Simulation summary

Experiment gives unstrained LaCl3 (P63/m) a band gap of 7.0 eV. When hexagonal LaCl$_{3}$ (-4.5% (0001) biaxial strain) is calculated with DFT-LDA, the calculated energy band gap is 4.59 eV.
Experiment gives unstrained ZnS (sphalerite, F-43m) a band gap of 3.6 eV (at Γ). When cubic ZnS (-1.2% (001) biaxial strain) is calculated with LDA (VWN), the calculated energy band gap is 2.00 eV.
We ran GW (G0W0@PBEsol) on cubic SrF$_{2}$ in Fm-3m, no. 225 (-1.5% (110) biaxial strain) and found that its calculated energy band gap is 10.28 eV.
When tetragonal KCsH$_{2}$F$_{4}$ in I422, no. 97 is calculated with DFT (PBEsol), the calculated energy band gap is 6.51 eV.
When unstrained ScN (rock salt, Fm-3m) is measured, the band gap is 1.2 eV (ARPES). We ran PW91 on rock-salt ScN in Fm-3m (+2.25% biaxial strain in the (001) plane) and found that its calculated energy band gap is 0.00 eV.
When cubic perovskite CsCdF3 in Pm-3m, No. 221 is calculated with optB88-vdW, the calculated energy band gap is 3.33 eV.
When rhombohedral ZnBeSeTe in R3m, no. 160 is calculated with DFT (PBEsol), the calculated energy band gap is 1.42 eV.
When CdZnS2 in P-4m2 is calculated with HSE06@PBE, the calculated energy band gap is 2.52 eV.
We ran GLLB-SC on tetragonal Al$_{2}$InN$_{3}$ in I-4m2, no. 119 (-3% (001) biaxial strain) and found that its calculated energy band gap is 3.15 eV.
In the lab, unstrained ReO3 (Pm-3m) shows a band gap of 0 eV (metallic, no gap). When cubic ReO$_{3}$ (-2.4% (001) biaxial strain) is calculated with DFT (PBE), the calculated energy band gap is 0.00 eV.
Experimentally, BP (F-43m) at ambient pressure has a band gap of 2.2 eV (powder, optical spectroscopy). When zinc-blende BP in F-43m (at 6 GPa) is calculated with DFT (PBEsol), the calculated energy band gap is 1.06 eV.
We ran DFT-LDA on hexagonal SiSn in P6$_{3}$mc, no. 186 (+2.25% (0001) biaxial strain) and found that its calculated energy band gap is 0.00 eV.
Experiment gives unstrained BeTe (zincblende, F-43m) a band gap of 2.7 eV. When cubic BeTe in F-43m, no. 216 (under uniaxial strain of +1% in the [111] direction) is calculated with RPBE+D3, the calculated energy band gap is 3.02 eV.
When cubic NiHfGe in F-43m, no. 216 (-1.2% (001) biaxial strain) is calculated with HSE03 (remark: doubtful: the run may have ended in a false, metastable or unconverged electronic or spin state), the calculated energy band gap is 0.62 eV.
In experiments on unstrained AlAs (F-43m), the band gap is 2.16 eV (298 K). We ran HSE03 on zinc-blende AlAs in F-43m (+1.6% biaxial strain in the (111) plane) and found that its calculated energy band gap is 1.84 eV.
When trigonal GaScYN$_{3}$ in P3m1, no. 156 (-2.25% (0001) biaxial strain, out-of-plane dimension fixed) is calculated with DFT (PBE), the calculated energy band gap is 0.71 eV.
When cubic ZnAgN in F-43m, no. 216 is calculated with DFT-LDA, the calculated energy band gap is 0.00 eV.
When tetragonal In$_{2}$PAs in P-4m2, no. 115 is calculated with PBE+D3, the calculated energy band gap is 0.00 eV.
When tetragonal Al$_{2}$ScN$_{3}$ in I-4m2, no. 119 (under uniaxial strain of -1% in the [110] direction) is calculated with optB88-vdW, the calculated energy band gap is 2.52 eV.
When LaAu in Cmcm is calculated with DFT (PBEsol), the calculated energy band gap is 0.00 eV.
Experiment gives unstrained TiSi2 (face-centred orthorhombic, Fddd) a band gap of 0 eV (a metal, no gap). When C54 TiSi$_{2}$ (under uniaxial strain of +0.75% in the [010] direction) is calculated with DFT-LDA, the calculated energy band gap is 0.00 eV.
We ran DFT (PBEsol) on Li2MgIn in Fm-3m and found that its calculated energy band gap is 0.00 eV.
When ScCuO2 (phase not stated) is measured, the optical gap is 3.3 eV. We ran PBE0 on hexagonal delafossite ScCuO$_{2}$ and found that its calculated energy band gap is 4.39 eV.
In the lab, GaN (P63mc) shows a band gap of 3.42 eV (direct). When α-GaN is calculated with DFT (PBEsol), the calculated energy band gap is 1.90 eV.
Measurements on CdTe (F-43m) find a band gap of 1.56 eV (zincblende, 300 K). When sphalerite-type CdTe is calculated with DFT (PBE), the calculated energy band gap is 0.57 eV.
Measurements on OsSi (P213) find a band gap of 0.34 eV (cubic). When FeSi-type OsSi in P213 is calculated with GW (G0W0@PBE), the calculated energy band gap is 0.83 eV.
As measured, unstrained Al4C3 (R-3m) has a band gap of 3.0 eV (approximate value). When rhombohedral Al4C3 in R-3m (+2.4% uniaxial strain along [0001], other dimensions held) is calculated with DFT-LDA, the calculated energy band gap is 1.25 eV.
We ran PBE0@PBE on rhombohedral AlGaN$_{2}$ in R3m, no. 160 and found that its calculated energy band gap is 4.65 eV.
We ran GW (G0W0@PBE) on cubic Na$_{2}$O in Fm-3m, no. 225 (under uniaxial strain of -3% in the [001] direction, other dimensions fixed) and found that its calculated energy band gap is 3.81 eV.
Experiment gives CdF2 (Fm-3m) at ambient pressure a band gap of 8.0 eV (approximate value). We ran GW (G0W0@PBE) on cubic CdF$_{2}$ (at 5 gigapascals) and found that its calculated energy band gap is 5.78 eV.
Experimentally, SnV3 (Pm-3n) has a band gap of 0 eV (a metal, no gap). When A15 SnV$_{3}$ in Pm-3n, no. 223 is calculated with PBE+SOC, the calculated energy band gap is 0.00 eV.
Experimentally, LaKS2 (R-3m) has a band gap of 3.82 eV (doped, band edge in photoluminescence excitation). We ran HSE06@PBE on rhombohedral LaKS$_{2}$ in R-3m, no. 166 and found that its calculated energy band gap is 3.54 eV.